{"formula": "Sn3GeC2", "sg": "Imm2, No. 44", "xc": "DFT (PBE)", "mass density [g/cc]": 5.808, "average nearest-neighbor distance [Å]": 2.224, "lattice parameter a [Å]": 3.331, "unit-cell parameter b [Å]": 3.546, "c lattice constant [Å]": 21.92, "average C-site bond length (4 nearest neighbors) [Å]": 2.146}
{"formula": "vanadyl molybdate (VMoO5)", "sg": "I4mm, No. 107", "case": "cell parameters taken from HfMoO5", "xc": "optB88-vdW", "DOS near EF (about ±0.2 eV) [states/eV per atom]": 0.384}
{"formula": "B1 cadmium oxide", "case": "uniaxial ε_[110] = +1.6%, ε⊥ = 0", "xc": "DFT (PBE)", "calculated band gap Eg [eV]": 0.00, "experimental value": "CdO (Fm-3m): optical gap 2.29 eV (polycrystal, direct, Burstein-shifted, electron concentration 0.9 to 1.6e20 cm-3, photocurrent quantum yield spectra)"}
{"formula": "zirconium trisulfide (ZrS3)", "sg": "P21/m, No. 11", "case": "(001) biaxial strain, ε = -2%", "xc": "rVV10", "average volume per atom [Å^3/atom]": 20.8}
{"formula": "Cr2Tl", "sg": "I4/mmm", "case": "+1% uniaxial strain along [001]", "xc": "DFT-LDA", "average volume per atom [Å^3/atom]": 14.4}
{"formula": "BaFe2NbO6", "sg": "R3, No. 146", "xc": "SevenNet-0 (machine-learned potential)", "c44 [GPa]": 16.60, "Poisson's ratio (Voigt–Reuss–Hill average)": 0.362, "isotropic aggregate VP [km s⁻¹]": 4.904, "polycrystalline shear wave velocity [km s⁻¹]": 2.281, "θD from elastic constants [K]": 322.3}
{"formula": "Pd3Cd3P2", "sg": "Pm, No. 6", "xc": "PET-OMAD-S (machine-learned potential)", "GH [GPa]": 23.37, "Young's modulus E in the Hill approximation [GPa]": 65.18}
{"formula": "Ga4N3As", "sg": "Pmm2, No. 25", "case": "shear strain of +0.75% between the [010] and [100] directions", "xc": "PET-OMat-S (machine-learned potential)", "E_strained − E_unstrained [meV per atom]": 0.149, "shear stress σs [GPa]": 0.414}
{"formula": "CdZnSn2O6", "sg": "R3, No. 146", "xc": "MACE-MPA-0 (machine-learned potential)", "compression modulus [GPa]": 129}
{"formula": "GaSe", "case": "sheet", "xc": "DFT-LDA", "ionization potential (IP) [eV]": 5.79}
{"formula": "zinc-blende InSb", "sg": "F-43m", "case": "+3% biaxial strain in the (001) plane", "xc": "DFT (PBE)", "remark": "doubtful: differences from other cells or methods may come from unequal k-meshes, smearings or other settings", "minimum optical phonon frequency ω_min at the Γ point (imaginary modes negative) [cm^-1]": 158.2}
{"formula": "Hf2ZrSe4Te2", "sg": "C2/m, No. 12", "case": "(100) biaxial strain, ε = +2.4%", "xc": "PBE+D3(BJ)", "remark": "doubtful", "DOS near EF (about ±0.2 eV) [states/eV per atom]": 0.132}
{"formula": "Mg2ZrTiO6", "sg": "I4mm, No. 107", "xc": "SevenNet-l3i5 (machine-learned potential)", "minimum optical phonon frequency ω_min at the Γ point (imaginary modes negative) [cm^-1]": -141.4}
{"formula": "wurtzite mercury telluride", "case": "(11-20) biaxial strain, ε = +0.75%", "xc": "PET-MAD-S 1.6+D3(BJ) (machine-learned potential)", "E_strained − E_unstrained [meV per atom]": 0.892, "average of the two in-plane principal stresses (tension taken as positive) [GPa]": 0.487}
{"formula": "InCu7O4", "sg": "C2/m", "case": "+1.2% biaxial strain in the (001) plane", "xc": "DFT (PBE)", "lattice parameter a [Å]": 6.526, "unit-cell parameter b [Å]": 6.148, "c lattice constant [Å]": 9.047, "mass density [g/cc]": 5.785, "average nearest-neighbor distance [Å]": 1.918, "shortest center-to-vertex distance in the O coordination polyhedron [Å]": 1.853}
{"formula": "cubic potassium aluminate", "xc": "DFT (PBEsol)", "average volume per atom [Å^3/atom]": 16.3, "experimental value": "KAlO2 (Pbca): volume 14.35 Å³/atom (300 K, diffraction)"}
{"formula": "HZO (HfZrO4)", "sg": "I41/a, No. 88", "case": "(001) biaxial strain, ε = +2%", "xc": "PET-OMat-S (machine-learned potential)", "E_strained − E_unstrained [meV per atom]": 15.11, "average of the two in-plane principal stresses (tension taken as positive) [GPa]": 10.24}
{"formula": "AlInN2", "sg": "Pmma, No. 51", "xc": "HSE06@PBE", "calculated band gap Eg [eV]": 1.66, "experimental value": "Al0.5In0.5N (alloy, wurtzite, P63mc): optical gap 2.56 eV (film, sputtered on sapphire, degenerate n-type 10^20-10^21 cm-3, Burstein-Moss shifted)"}
{"formula": "Pb4SSeTe2", "sg": "Pm, No. 6", "case": "at a pressure of 0.5 GPa", "xc": "DFT (PBEsol)", "remark": "doubtful", "effective mass of electrons [m_0]": 0.47}
{"formula": "SnGe5N8", "sg": "Pm, No. 6", "xc": "DFT (PBEsol)", "shortest center-to-vertex distance in the Ge coordination polyhedron [Å]": 1.804, "longest Ge–X distance (X = first-shell neighbor) [Å]": 1.894}
{"formula": "monoclinic hafnium oxide", "xc": "DFT (PBE)", "remark": "doubtful: it includes the strain energy of another functional's geometry", "E − E_fluorite [meV per atom]": -80.10}
{"formula": "dhcp palladium", "sg": "P63/mmc, No. 194", "xc": "EAM (force field)", "minimum optical phonon frequency ω_min at the Γ point (imaginary modes negative) [cm^-1]": 58.88}
{"formula": "Sr2VSnS6", "sg": "P-3m1, No. 164", "xc": "MACE-MPA-0 (machine-learned potential)", "average volume per atom [Å^3/atom]": 24.5}
{"formula": "HfZrN2", "sg": "P4/nmm", "case": "-3.6% biaxial strain in the (110) plane", "xc": "PW91", "DOS near EF (about ±0.4 eV) [states/eV per atom]": 0.287}